First-principles data

OS<sub>5</sub>Ti<sub>4</sub> [C2, no. 5] by SevenNet-l3i5 (machine-learned potential) → formation energy -1.61 eV atom⁻¹
alpha-cristobalite silicon(IV) oxide [P4<sub>1</sub>2<sub>1</sub>2, no. 92], uniaxial strain ∥ [001]: +3% by PBEsol → volume 15.4 A^3/atom [experimental value: unstrained SiO2 (P41212): volume 14.27 Å³/atom (diffraction)]